Simulation summary

At the PBEsol level, KLiSe (P4/nmm, No. 129) (in the KLiTe lattice) shows a ⟨dNN⟩ of 2.969 Å and an average nearest-neighbor distance at the 4-coordinate Se site of 2.751 Å.

According to PBEsol0, HfNiGe (F-43m) (on the lattice of TiNiGe) has a calculated smallest direct gap of 2.288 eV and a largest atomic spin magnetic moment of 0.000 Bohr magnetons.

According to SevenNet-0 (machine-learned potential), tetragonal barium dioxide (under biaxial strain of -2.4% in the (001) plane) has a cell volume per atom of 17 Å3/atom. Experimentally, unstrained BaO2 (I4/mmm) has a volume of 16.52 Å³/atom (diffraction).

At the HSE06 level, B3 aluminium arsenide (ε = -3.6% along [110], all other strain components zero) shows a calculated Eg of 1.8 eV. Experimentally, unstrained AlAs (F-43m) has a band gap of 2.15 eV (300 K).

At the PBEsol level, GaBP2 (P3m1, No. 156) (remark: without LO-TO splitting) shows a highest phonon wavenumber at q = 0 (without LO–TO splitting) of 707 cm⁻¹.

At the r2SCAN level, molybdenum (Im-3m, No. 229) (external pressure of 15 GPa) shows an electrical resistivity at 300 K of 4 μΩ·cm. Measurements on Mo (Im-3m) at ambient pressure find a resistivity of 5.4 μΩ cm (298 K).

According to PBE, Zn2STe (R3m) has a calculated Eg of 0.3 eV. Measurements on ZnS0.5Te0.5 (alloy) find a band gap of 2.36 eV.

According to r2SCAN, LiMg (Cmme, No. 67) (SL with (m, n) = (2, 2)) has a cell volume per atom of 21 Å3/atom.

According to revPBE, WSiC2 (P63mc) has a density of electronic states g(E) within roughly 0.2 eV on either side of the Fermi level of 0.351 states/eV per atom.

At the PBEsol level, HfVN2 (R3m, No. 160) shows a magnetic moment per atom of 0.3 Bohr magnetons per atom.

At the r2SCAN level, zinc monoxide (F-43m, No. 216) shows a harmonic average of the effective mass of holes over crystal directions of 0.501 m_e. As measured, ZnO (P63mc) has a hole mass of 0.59 m_e (overall value).

According to TPSS, Sc2AlN3 (I4/mmm) (remark: doubtful: the gap is so narrow that the bands may be inverted) has a harmonic average of the effective mass of holes over crystal directions of 0.339 m_e.